Task: estimate the DFT (r2SCAN) result for the Sr3Nb2O7(101) surface (I4/mmm, No. 139).
Answer: electron work function 2.12 eV

Q: What does r2SCAN+rVV10 give for the BaZr(AsO4)2(001) surface (C2/m, No. 12)?
A: The E_surf is 0.81 J/m².

Task: estimate the phonons alone in r2SCAN, at 300 K result for BaZnSi (P63/mmc, No. 194).
Answer: electron mean free path λ at 300 K (r2SCAN, with any SOC correction) 9.9 nm and phonon contribution to the electrical resistivity at 300 K at the r2SCAN level, with any spin-orbit coupling (SOC) correction included 59.70 μΩ·cm

Task: estimate the DFT (r2SCAN) result for W3P (I-42m, No. 121).
Answer: G 116 GPa and elastic modulus (E) 309 GPa

Q: What does DFT (r2SCAN) give for Ho3N2 (R-3m) (no spin)?
A: The formation energy from the elements is -1.57 eV/atom.

Task: estimate the DFT (r2SCAN) result for the (10-10) surface of InHf3N2 (P63/mmc).
Answer: electron work function 3.42 eV

Q: What does r2SCANh give for ScB3O6 (C2, No. 5)?
A: The static relative permittivity is 6.6.

Q: What does DFT (r2SCAN) give for HgCd4Te5 (I-4, No. 82)?
A: The crystal density is 6.07 g/cm^3, the decomposition energy (negative if stable) is 3 meV/atom and the cohesive energy per atom is 2.10 eV/atom.

Task: estimate the DFT (r2SCAN) result for Y6ScS8 (Fm-3m, No. 225).
Answer: r2SCAN plasma frequency 4.36 eV, r2SCAN resistivity of a square wire of width 8 nm at 300 K 39.7 μΩ·cm, ρph(77 K) from Ziman's resistivity formula 4.48 μΩ·cm, Drude relaxation time at 300 K (r2SCAN) 8.6 fs, temperature coefficient of resistivity (TCR) due to electron-phonon scattering at 300 K, calculated with r2SCAN 0.367 % per K and resistivity ratio of the least conductive to the most conductive direction at the r2SCAN level 1.00

Q: What does Slack's formula on r2SCAN's elastic constants give for karrooite (MgTi2O5) (Cmcm)?
A: The lattice thermal conductivity at 300 K from the Slack model is 9.2 W/m·K.

Task: estimate the DFT (r2SCAN) result for beta-NaFeO2-type LiInSe2.
Answer: lattice contribution to the thermal conductivity along a at 300 K (Boltzmann transport, r2SCAN functional) 5.04 W/m·K, phonon thermal conductivity along b at 300 K from r²SCAN Boltzmann transport calculations 4.92 W/m·K, κL along c at 300 K (r2SCAN-BTE) 6.19 W/m·K, thermal-conductivity-weighted median phonon mean free path at 300 K from r2SCAN BTE calculations 103.3 nm, isotropic average of the lattice thermal conductivity tensor at 300 K without isotopic disorder (phonon Boltzmann equation, r2SCAN meta-GGA) 5.50 W/m·K and four-phonon scattering rate of heat-carrying phonons normalized to their total rate at 300 K (Boltzmann equation, r2SCAN functional) 16.0 %
Experimentally, it has a thermal conductivity of 4.9 W/(m K) (295 K).

Q: What does the Boltzmann equation for a metal (r2SCAN, scaled by Ziman's formula, with PBEsol's spin-orbit correction) give for Sc3In2Te6 (C2/m, No. 12)?
A: The ρph(77 K) from Ziman's resistivity formula is 20.16 μΩ·cm.

Q: What does DFT (r2SCAN) give for La2SbS5 (P-1, No. 2)?
A: The crystal density is 4.47 g/cm^3, the decomposition energy (negative if stable) is 98 meV/atom, the cohesive energy per atom is 4.73 eV/atom and the DOS(EF) is 0.06 per eV per atom.

Task: estimate the DFT (r2SCAN) result for Ho3Pt4Al7 (C2/m, No. 12).
Answer: formation energy from the elements -1.09 eV/atom

Q: What does r2SCAN+rVV10 give for Li2ZnSnSe4 (I-42m)?
A: The crystal density is 4.43 g/cm^3, the decomposition energy (negative if stable) is 9 meV/atom and the cohesive energy per atom is 3.32 eV/atom.
In the lab, Li2ZnSnSe4 (monoclinic, Pc) shows a density of 4.362 g/cm³ (calculated from X-ray cell).

Q: What does r2SCAN+rVV10 give for monoclinic Cu2SiS3 (Cc)?
A: The crystal density is 4.04 g/cm^3, the decomposition energy (negative if stable) is 3 meV/atom and the cohesive energy per atom is 4.27 eV/atom.
Measurements on it find a density of 3.63 g/cm³ (low-temperature).

Task: estimate the DFT (r2SCAN) result for Ca2P2Se6 (P21/c).
Answer: formation energy from the elements -1.05 eV/atom

Q: What does DFT (r2SCAN) give for Ti5FeSb2 (I4/mcm, No. 140) (remark: the magnetic order is undecided)?
A: The largest atom-resolved magnetic moment is 2.29 μB, the magnetisation μ0M is 0.21 T, the spin polarization ratio at the Fermi energy (absolute value) is 17 % and the energy advantage of parallel spin alignment over the best alternative arrangement is 2 meV per magnetic atom.

Q: What does HSEsol give for CuAlTeSe (Cc, No. 9)?
A: The calculated band-gap energy is 2.21 eV.

Q: What does DFT (r2SCAN) give for Mn3CrSe6 (R-3, No. 148) (temperature: 300)?
A: The four-phonon scattering rate of heat-carrying phonons normalized to their total rate at 300 K (Boltzmann equation, r2SCAN functional) is 6.1 % and the thermal-conductivity-weighted median phonon mean free path at 300 K from r2SCAN BTE calculations is 14.6 nm.

Task: estimate the DFT (r2SCAN) result for KAu3In4 (C2/m, No. 12).
Answer: K0 53 GPa

Q: What does r2SCAN+U give for CaMoO3 (Pnma, No. 62) (remark: without LO-TO splitting)?
A: The top zone-centre optical mode is 782 cm^-1.

Q: What does DFT (r2SCAN) give for Ba2SrUO6 (Fm-3m, No. 225)?
A: The formation energy from the elements is -3.27 eV/atom.
When Ba2SrUO6 (perovskite type) is measured, the formation enthalpy is -3257.3 kJ/mol (298.15 K, solution calorimetry).

Q: What does r2SCAN+rVV10 give for BeCdGe2P4 (I-4, No. 82)?
A: The calculated band-gap energy is 1.25 eV.